Ti2ScSi2 in P4/mbm by optB88-vdW → cell volume per atom 16.4 Å³ per atom
Sn8CoFe3 in P422 by PBEsol (remark: not the ground state; doubtful: the cell isn't fully relaxed) → cell volume per atom 18.1 Å³ per atom
BaAl2Si2O8 (barium aluminum silicate) in P-3 by r2SCAN → cell volume per atom 14.6 Å³ per atom; vs lab value: BaAl2Si2O8 (P21/c): volume 14.35 Å³/atom (diffraction)
ZrSiC2 in P6_3mc by TPSS → cell volume per atom 13.4 Å³ per atom
zinc-blende SnC in F-43m by LDA → cell volume per atom 15.5 Å³ per atom
Ag2SiSe2Te in Cmc2_1 by LDA → cell volume per atom 25.2 Å³ per atom
Ta2GeC in P63/mmc by vdW-DF2 → cell volume per atom 15.3 Å³ per atom
Sn2Sc in Cmcm by PBEsol → cell volume per atom 22.8 Å³ per atom
Cd2Cu2Ba2S5 in C2/m, -1% uniaxial strain along [001] by r2SCAN → cell volume per atom 23.0 Å³ per atom
MgZn5S5Se in P3m1 by PET-MAD-S 1.6 (machine-learned potential) → cell volume per atom 20.6 Å³ per atom
Fe2LiSi in Fm-3m by MACE-MPA-0 (machine-learned potential) → cell volume per atom 10.8 Å³ per atom
NaCu2VSe4 in P-42m by r2SCAN → cell volume per atom 27.5 Å³ per atom